DFT results

[r2SCAN] hexagonal manganese silicide (Mn3Si) (P63/mmc, #194) (remark: not the ground state; doubtful): volume = 13.0 Å³/atom; vs observed: Mn3Si (Fm-3m): volume 11.71 Å³/atom (diffraction)
[r2SCAN] monoclinic Al8PtHgGd2Ge4 (C2/m, #12): volume = 20.1 Å³/atom
[r2SCAN] PbSn2ZnTe4 (Pmm2), at 0.5 GPa: volume = 31.5 Å³/atom
[HSE06] rhombohedral MoLi3O3H3 (R3, #146): volume = 10.0 Å³/atom
[SevenNet-0 (machine-learned potential)] rhombohedral ordered HgS0.25Se0.5Te0.25 (R3m, #160), -1.5% biaxial strain parallel to (10-10): volume = 31.0 Å³/atom
[r²SCAN+rVV10] monoclinic NbMoCo intermetallic (Cm, #8), P = 7.5 GPa: volume = 14.1 Å³/atom
[PBEsol] orthorhombic titanium palladium gallium antimonide (Ti2Pd2GaSb) (Ama2, #40), P = 2.5 GPa: volume = 17.9 Å³/atom
[HISS] ZrP12 (Fm-3m): volume = 18.7 Å³/atom
[HSE06] orthorhombic barium calcium cadmium antimonide (BaCaCdSb2) (Cmc21, #36), uniaxial strain ε = +2% along [100]: volume = 33.7 Å³/atom
[GFN1-xTB (tight binding)] trigonal WNbS2Se2 (P-3m1, #164) (remark: doubtful: it relaxed to a cell whose proportions differ from the given one's by over 8%): volume = 17.3 Å³/atom
[PBEsol] Co2AgCu2In (P3m1): volume = 13.3 Å³/atom
[PET-MAD-S 1.6 (machine-learned potential)] Cu2ZnO4 (I41/a), +1.2% biaxial strain in the (001) plane: volume = 9.8 Å³/atom